[r2SCAN+SOC] CuPRu (F-43m), on the lattice of RuPdP: calculated band gap = 0.00 eV
[DFT (PBEsol)] AgPd2Zn (P4/mmm), on the lattice of Au2AgZn: density of states within about 0.2 eV of the Fermi level = 0.263 states/eV per atom, Drude plasma energy (mean over directions) = 6.239 eV, Drude plasma energy (in the basal plane) = 6.169 eV, Drude plasma energy (along c) = 6.377 eV, resistivity times mean free path, ρλ (mean over directions) = 12.14 10⁻¹⁶ Ω m², resistivity times mean free path, ρλ (in the basal plane) = 12.48 10⁻¹⁶ Ω m²
[AK13] GeO8Zr3 (P-43m): mean electronic relative permittivity = 4.864, long-wavelength refractive index (mean over directions) = 2.205, birefringence (extraordinary less ordinary index) = 0.000
[r2SCAN50] InS (Pnnm): volume = 24.7 Å³/atom; vs lab value: volume = 23.29 Å³/atom (diffraction)
[HSE06+D3(BJ)] CuO3Si (Pmma), -3% uniaxial strain along [010] (remark: not the ground state): volume = 11.0 Å³/atom; vs lab value: unstrained CuO3Si (R-3): volume = 15.50 Å³/atom (diffraction)
[DFT (PBEsol)] scheelite-type GeO4Zr, -0.75% biaxial strain in the (001) plane: lowest optical phonon at the zone centre (negative if imaginary) = 158.7 cm⁻¹
[DFT-LDA] Sn3Si7 (I-4m2): density of states within about 0.2 eV of the Fermi level = 0.142 states/eV per atom
[DFT-LDA] Hg3STe3Zn (Amm2): highest zone-centre vibration of the computed cell = 235.1 cm⁻¹
[r2SCAN+SOC] C5Si2Sn (I-4): mean electron mass = 0.55 m_e
[BEEF-vdW] Ga3AlSeTeS4 (Cm): density of states within about 0.4 eV of the Fermi level = 0.083 states/eV per atom
[DFT (PBEsol)] Ag2La2O5 (C2/m): volume = 14.8 Å³/atom
[DFT (r2SCAN)] HgMg3Te4 (P-43m), at 6 GPa: lattice constant a = 6.233 Å, density = 5.376 g/cm³, mean distance to the nearest neighbour = 2.690 Å, shortest distance from Mg to its first shell of neighbours = 2.680 Å, longest distance from Mg to its first shell of neighbours = 2.680 Å, change in volume = -11.37 %
[hybrid DFT (HSE06)] KLi2RbSe2 (P4mm), on the lattice of RbKLi2S2: calculated band gap = 3.87 eV
[DFT (PBEsol)] AgLaRu2Ge2 (P4mm) (remark: doubtful): resistivity from phonons at 300 K (in the basal plane) = 53.04 μΩ cm, resistivity from phonons at 300 K (along c) = 155.0 μΩ cm, electron-phonon coupling constant λ = 0.288, electrons' mean free path at 300 K = 5.807 nm
[MACE-MPA-0 (machine-learned potential)] C5Si3 (Pm): volume = 9.4 Å³/atom
[MACE-MPA-0 (machine-learned potential)] Li2O3Te (P321): lowest optical phonon at the zone centre (negative if imaginary) = -220.1 cm⁻¹